| crystal | symmetry | system | method | remark | result | experiment |
|---|---|---|---|---|---|---|
| BeTe | F-43m, #216 | +3.38% shear deformation between [110] and [001] | r2SCAN0 | - | theoretical band gap 3.40 eV | unstrained BeTe (F-43m): band gap = 2.8 eV |
| ordered Ga<sub>0.25</sub>Al<sub>0.75</sub>N | R3m, #160 | - | LDA | - | theoretical band gap 2.92 eV | Ga0.25Al0.75N (alloy, P63mc): band gap = 5.2 eV (film, doped, 295 K, photoluminescence) |
| TaAu<sub>4</sub> | I4/mmm, #139 | - | r²SCAN | - | density of states within about 0.4 eV of the Fermi level 0.421 states/eV per atom | - |
| Zn<sub>5</sub>NiO<sub>6</sub> | C2/m, #12 | - | rigid-ion Morse (force field) | - | lowest optical phonon at the zone centre (negative if imaginary) 157.3 cm⁻¹ | - |
| AgAlS2 | P3m1 | -2.4% biaxial strain in the (11-20) plane | HSE06 | - | lattice constant a 3.473 Å; lattice constant c 6.689 Å; density 4.627 g/cm³; mean distance to the nearest neighbour 2.363 Å; shortest distance from Al to its first shell of neighbours 2.336 Å; longest distance from Al to its first shell of neighbours 2.478 Å | unstrained AgAlS2 (chalcopyrite, I-42d): density = 3.94 g/cm³; unstrained AgAlS2 (P3m1): a = 3.5, c = 6.84 Å (diffraction) |
| Au2CuIn | I4/mmm | - | r²SCAN | - | volume 17.0 Å³ per atom | - |
| SrCaMg<sub>4</sub>P<sub>2</sub>As<sub>2</sub> | Cm, #8 | - | PBEsol | - | static permittivity 15.2 | - |
| Pb<sub>2</sub>AlTaO<sub>6</sub> | P4/mmm, #123 | - | PBEsol | - | elastic constant C13 118.1 GPa; elastic constant C33 300.6 GPa; elastic constant C44 108.7 GPa; Poisson's ratio (Hill average) 0.258; longitudinal speed of sound in a polycrystal 5.866 km/s; transverse speed of sound in a polycrystal 3.349 km/s | - |
| Ag<sub>2</sub>GaBO<sub>4</sub> | I-4, #82 | - | r²SCAN | without LO-TO splitting | top optical phonon 882 cm⁻¹ | - |
| TeO2 | C2 | - | PBEsol | - | volume 14.9 Å³ per atom | TeO2 (P41212): volume = 14.70 Å³/atom (diffraction) |
| CaCN<sub>2</sub> | R-3m, #166 | - | DD-PBE0 | - | theoretical band gap 5.88 eV | - |
| Ga<sub>6</sub>P<sub>2</sub>AsSb<sub>3</sub> | P3m1, #156 | - | HSE06 | - | theoretical band gap 0.19 eV | - |